Computed values

Cu2HgSiSSe3 in Cm was studied in r²SCAN, where its a equals 8.024 Å, its lattice parameter b equals 8.052 Å, its cell parameter along the c axis equals 6.668 Å, its density equals 5.990 g/cm³, its average nearest-neighbor distance equals 2.301 Å and its cell angle beta (conventional cell) equals 126.5 degrees. Within r²SCAN, Sc2Zr2Ag in I4/mmm is found to have an a of 3.226 Å, a cell parameter along the c axis of 21.25 Å, a density of 5.711 g/cm³ and an average nearest-neighbor distance of 3.070 Å. Within r²SCAN, ordered Ba0.25Sr0.75NiSi in I4mm (P = 1 GPa) is found to have an a of 5.663 Å, a cell parameter along the c axis of 17.66 Å, a density of 4.381 g/cm³, an average nearest-neighbor distance of 2.586 Å, a shortest Ba–neighbor distance in the first coordination shell of 3.320 Å and a longest Ba–neighbour distance in the first coordination sphere of 4.010 Å. LiS8 in P-1 (at 1.5 GPa) was studied in rVV10, where its a equals 5.126 Å, its lattice parameter b equals 6.385 Å, its cell parameter along the c axis equals 6.295 Å, its density equals 2.386 g/cm³, its average nearest-neighbor distance equals 1.988 Å and its shortest S–neighbor distance in the first coordination shell equals 1.917 Å. K2PdS2 in Cmc21 was studied in r²SCAN, where its a equals 3.625 Å, its lattice parameter b equals 11.57 Å, its cell parameter along the c axis equals 11.88 Å, its density equals 3.317 g/cm³ and its average nearest-neighbor distance equals 2.701 Å. Within r²SCAN, diamond (C) (under uniaxial strain of -2.4% in the [111] direction) is found to have an a of 3.538 Å, a density of 3.605 g/cm³, an average nearest-neighbor distance of 1.509 Å, a shortest C–neighbor distance in the first coordination shell of 1.509 Å, a longest C–neighbour distance in the first coordination sphere of 1.539 Å and a ⟨ε⊥⟩ of 0.121 %. Experimentally, unstrained C (cubic, Fd-3m) has a = 3.57 Å (298 K). Experimentally, unstrained C (diamond, Fd-3m) has a density of 3.515 g/cm³ (CVD diamond). Within r²SCAN, Al3Zn2Sn in P4/mmm (remark: doubtful: the k-mesh, or the interpolation on it, may be too coarse) is found to have an a of 2.975 Å and a cell parameter along the c axis of 11.86 Å. Within r²SCAN, Hf2TiMnAl3 in P6mm (under uniaxial strain of -2% in the [11-20] direction) (remark: doubtful) is found to have an a of 5.213 Å, a cell parameter along the c axis of 5.143 Å, a density of 7.513 g/cm³, an average nearest-neighbor distance of 2.656 Å, a shortest Hf–neighbor distance in the first coordination shell of 2.962 Å and a longest Hf–neighbour distance in the first coordination sphere of 3.309 Å. LiFeCl4 in I-4 was studied in r²SCAN, where its a equals 5.568 Å, its cell parameter along the c axis equals 10.38 Å, its density equals 2.110 g/cm³ and its average nearest-neighbor distance equals 2.234 Å. Within r²SCAN, NiPdAg2O4 in P2/m ((001) in-plane biaxial strain of -1%) is found to have an a of 6.060 Å, a lattice parameter b of 2.846 Å, a cell parameter along the c axis of 6.325 Å, a density of 7.440 g/cm³, an average nearest-neighbor distance of 1.979 Å and a shortest Ag–neighbor distance in the first coordination shell of 2.101 Å. Within PBEsol, FrAu3S2 in C2/m is found to have an a of 10.70 Å, a lattice parameter b of 6.184 Å, a cell parameter along the c axis of 5.320 Å, a density of 8.285 g/cm³, an average nearest-neighbor distance of 2.558 Å and an average distance from S to its 3 nearest neighbors of 2.318 Å. Within r²SCAN, SiC in P42/mnm ((001) in-plane biaxial strain of -1.6%) is found to have an a of 5.203 Å, a cell parameter along the c axis of 3.092 Å, a density of 3.182 g/cm³, an average nearest-neighbor distance of 1.848 Å, a shortest Si–neighbor distance in the first coordination shell of 1.848 Å and a longest Si–neighbour distance in the first coordination sphere of 1.886 Å. Experiment gives unstrained SiC (phase not stated) a density of 3.21 g/cm³ (300 K). Mo3B4 in Immm was studied in r²SCAN, where its a equals 3.073 Å, its lattice parameter b equals 3.149 Å, its cell parameter along the c axis equals 13.89 Å, its density equals 8.178 g/cm³ and its average nearest-neighbor distance equals 2.025 Å. In2N in R-3m was studied in r²SCAN, where its a equals 3.404 Å, its cell parameter along the c axis equals 31.05 Å, its density equals 7.790 g/cm³ and its average nearest-neighbor distance equals 2.384 Å. Within r²SCAN, RuCoNiAl3 in P3m1 is found to have an a of 4.090 Å, a cell parameter along the c axis of 5.015 Å, a density of 6.849 g/cm³ and an average nearest-neighbor distance of 2.473 Å. ordered In0.4Ga0.6P0.4As0.6 in Imm2 ((001) in-plane biaxial strain of +1%) was studied in HSE06, where its a equals 4.099 Å, its lattice parameter b equals 4.118 Å, its cell parameter along the c axis equals 28.72 Å, its density equals 4.971 g/cm³, its average nearest-neighbor distance equals 2.470 Å and its shortest Ga–neighbor distance in the first coordination shell equals 2.421 Å. Within PBEsol, LiBeAs in P4/nmm is found to have an a of 3.717 Å, a cell parameter along the c axis of 6.152 Å, a density of 3.550 g/cm³, an average nearest-neighbor distance of 2.425 Å, a shortest As–neighbor distance in the first coordination shell of 2.319 Å and a longest As–neighbour distance in the first coordination sphere of 2.319 Å. Experiment gives it a = 3.749, c = 6.219 Å (ZrSiS type, single crystal, X-ray diffraction) and a density of 3.41 g/cm³ (ZrSiS type, single crystal). TaRu3Al2 in P4/mmm was studied in r²SCAN, where its a equals 3.071 Å, its cell parameter along the c axis equals 9.016 Å, its density equals 10.51 g/cm³, its average nearest-neighbor distance equals 2.625 Å and its average distance from Al to its 14 nearest neighbors equals 2.803 Å. Within r²SCAN, YBiO2F2 in P-4m2 is found to have an a of 3.887 Å, a cell parameter along the c axis of 5.582 Å, a density of 7.244 g/cm³ and an average nearest-neighbor distance of 2.333 Å. monoclinic Ga2S3 in Cc ((001) in-plane biaxial strain of +2.4%) was studied in r²SCAN, where its a equals 11.52 Å, its lattice parameter b equals 6.613 Å, its cell parameter along the c axis equals 7.052 Å, its density equals 3.425 g/cm³, its longest Ga–neighbour distance in the first coordination sphere equals 2.352 Å and its strain perpendicular to the (001) plane equals -0.835 %. Experiment gives Ga2S3 (Cc) a = 11.117, b = 6.404, c = 7.03 Å (powder, X-ray diffraction, on the paper's own axes). Experiment gives unstrained Ga2S3 (Cc) a density of 3.65 g/cm³ (298 K). Within r²SCAN, MgTe in Fm-3m (+4.5% biaxial strain in the (111) plane) is found to have an a of 6.076 Å, a density of 4.512 g/cm³, an average nearest-neighbor distance of 3.038 Å, a shortest Mg–neighbor distance in the first coordination shell of 3.038 Å, a longest Mg–neighbour distance in the first coordination sphere of 3.038 Å and a strain perpendicular to the (111) plane of -2.498 %. Experimentally, unstrained MgTe (wurtzite, P63mc) has a density of 3.86 g/cm³ (calculated (X-ray) density). Within r²SCAN, GeSe2O6 in P21/c is found to have an a of 5.068 Å, a lattice parameter b of 6.878 Å, a cell parameter along the c axis of 8.831 Å, a density of 4.255 g/cm³, an average nearest-neighbor distance of 1.734 Å and a cell angle beta (conventional cell) of 124.1 degrees. Experiment gives it a density of 4.336 g/cm³ (α, monoclinic, single crystal, X-ray density from lattice parameters). Within r²SCAN, GaBiO4 in Cmmm is found to have an a of 6.554 Å, a lattice parameter b of 6.685 Å, a cell parameter along the c axis of 3.218 Å, a density of 8.072 g/cm³ and an average nearest-neighbor distance of 2.000 Å. GaAl2B2N5 in Cm was studied in r²SCAN, where its a equals 14.96 Å, its lattice parameter b equals 2.881 Å, its cell parameter along the c axis equals 4.176 Å, its density equals 4.136 g/cm³, its average nearest-neighbor distance equals 1.688 Å and its cell angle beta (conventional cell) equals 106.2 degrees. BaRh2Sb in R-3m was studied in r²SCAN, where its a equals 4.521 Å, its cell parameter along the c axis equals 16.77 Å, its density equals 7.805 g/cm³ and its average nearest-neighbor distance equals 2.797 Å. Within r²SCAN, NiMoO3 in R-3 is found to have an a of 4.865 Å, a cell parameter along the c axis of 14.88 Å, a density of 6.619 g/cm³, an average nearest-neighbor distance of 1.962 Å, a shortest Ni–neighbor distance in the first coordination shell of 1.954 Å and a longest Ni–neighbour distance in the first coordination sphere of 2.114 Å. Within r²SCAN, Fe2Co3Ge in P-3m1 is found to have an a of 4.029 Å, a cell parameter along the c axis of 4.953 Å, a density of 8.613 g/cm³ and an average nearest-neighbor distance of 2.461 Å. CoNi8 in I4/mmm was studied in r²SCAN, where its a equals 7.371 Å, its cell parameter along the c axis equals 3.490 Å, its density equals 9.255 g/cm³ and its average nearest-neighbor distance equals 2.443 Å. Within r²SCAN, AgInTe2 in R3m is found to have an a of 4.619 Å, a cell parameter along the c axis of 22.27 Å, a density of 5.786 g/cm³ and an average nearest-neighbor distance of 2.774 Å. When AgInTe2 (chalcopyrite, I-42d) is measured, the density is 6.05 g/cm³ (298 K). Within r²SCAN, Nb4Mn in I4/m ((001) in-plane biaxial strain of +1%) is found to have an a of 7.289 Å, a cell parameter along the c axis of 3.146 Å, a density of 8.478 g/cm³, an average nearest-neighbor distance of 2.711 Å, a shortest Nb–neighbor distance in the first coordination shell of 2.711 Å and a longest Nb–neighbour distance in the first coordination sphere of 3.378 Å. BSe in P-3m1 was studied in HSE06+D3, where its a equals 3.235 Å, its cell parameter along the c axis equals 7.324 Å, its density equals 4.492 g/cm³ and its average nearest-neighbor distance equals 1.881 Å. PbCdSn2Se4 in Pmmm was studied in r²SCAN, where its a equals 4.197 Å, its lattice parameter b equals 6.024 Å, its cell parameter along the c axis equals 8.450 Å, its density equals 6.785 g/cm³, its average nearest-neighbor distance equals 2.928 Å and its average distance from Se to its 6 nearest neighbors equals 2.990 Å.